Computed values

Crystal  Space group  Case  Theory  Remark  Highest-frequency Γ mode without LO–TO splitting [1/cm]  experiment
ordered Ga0.5Al0.5P  P-4m2  fixed GaAlAs2 cell  PBE  without LO-TO splitting  364  -
spinel magnesium orthosilicate  -  -  PBEsol  without LO-TO splitting  810  highest zone-centre phonon 834 cm⁻¹ (Raman)
carbon  -  atomically thin sheet, in-plane uniaxial ε = +1%, ⊥ shortest lattice translation, other dimensions kept constant  GFN1-xTB (tight binding)  doubtful: the k-mesh, or the interpolation on it, may be too coarse; without LO-TO splitting  1492  -
HfO2  P42/nmc  -  PET-OMat-S (machine-learned potential)  without LO-TO splitting  659  HfO2 (P21/c): highest zone-centre phonon 773 cm⁻¹ (Raman scattering)
CaCdLi10  P6/mmm  -  PET-OMAD-S (machine-learned potential)  without LO-TO splitting  454  -
Li2BC2  I4/mmm  -  PET-MAD-S 1.6 (machine-learned potential)  without LO-TO splitting  1569  -
Bi2Cd  I4/mmm  fixed Bi2Pd cell  LDA  without LO-TO splitting  136  -
tetragonal PbTiO3  P4mm  -  r²SCAN  without LO-TO splitting  742  highest zone-centre phonon 794 cm⁻¹ (tetragonal, single crystal, A1(LO3) mode, Raman)
Sc3LaO6  R3  -  MACE-MPA-0 (machine-learned potential)  without LO-TO splitting  619  -
CoCuGa3  P3m1  -  PET-OMat-S (machine-learned potential)  without LO-TO splitting  254  -
hcp copper  -  -  EAM (force field)  without LO-TO splitting  260  -
cubic potassium antimonide  -  -  LDA  without LO-TO splitting  122  -
LaYAl2O6  P4/mmm  -  SevenNet-l3i5 (machine-learned potential)  without LO-TO splitting  746  -
ordered In0.75Ga0.25P  P-43m  -  PBEsol  without LO-TO splitting  327  -
rutile-type calcium bromide  P42/mnm  -  PBEsol  without LO-TO splitting  206  -
In3Ga2AlN6  P3m1  -  GFN1-xTB (tight binding)  without LO-TO splitting  498  -
SnSSe  -  sheet, +1.2% biaxial strain in its plane  PBEsol  without LO-TO splitting  318  -
θ-TaN  P-6m2  -  PBE  without LO-TO splitting  533  -
KYHf2O6  P4/mmm  -  MACE-MPA-0 (machine-learned potential)  without LO-TO splitting  813  -
ordered Cd0.5Zn0.5Te  R3m  -1% biaxial strain parallel to (0001)  PBE  without LO-TO splitting  165  -
ordered Ba0.5Sr0.5F2  R-3m  -  PBEsol  without LO-TO splitting  304  -
trigonal tellurium  P3121  -1% biaxial strain parallel to (10-10)  LDA  without LO-TO splitting  126  unstrained Te (P3221): highest zone-centre phonon 141 cm⁻¹ (Raman at room temperature)
NaCdC12  P6/mmm  -  PET-OMAD-S (machine-learned potential)  without LO-TO splitting  1467  -
TaNbC2  P-6m2  -  PBEsol  without LO-TO splitting  695  -
zinc oxide  -  [11-20] axis strained by +1%, remaining dimensions unchanged  PBEsol  without LO-TO splitting  525  unstrained ZnO (P63mc): highest zone-centre phonon 551.7 cm⁻¹ (single crystal, 10 K, inelastic neutron scattering)
LiIO3  P63  +1% biaxial strain in the (0001) plane  PBE  without LO-TO splitting  766  unstrained LiIO3 (P63): highest zone-centre phonon 848 cm⁻¹ (single crystal, E1 polar mode, Raman)
PbSb  Fm-3m  fixed PbBi cell  PBE  without LO-TO splitting  51  -
GaAl3Sb2As2  Pm  [010] axis strained by +2%, remaining dimensions unchanged  r²SCAN  without LO-TO splitting  348  -
ordered AlP0.5Sb0.5  R3m  +1% biaxial strain parallel to (0001)  MACE-MPA-0 (machine-learned potential)  without LO-TO splitting  402  -
In2O  Pn-3m  -  PET-OMAD-S (machine-learned potential)  without LO-TO splitting  326  -
K2OsCl3Br3  Fmm2  -  MACE-MPA-0 (machine-learned potential)  without LO-TO splitting  299  -
CoCu3  P-6m2  -  MACE-MPA-0 (machine-learned potential)  without LO-TO splitting  238  -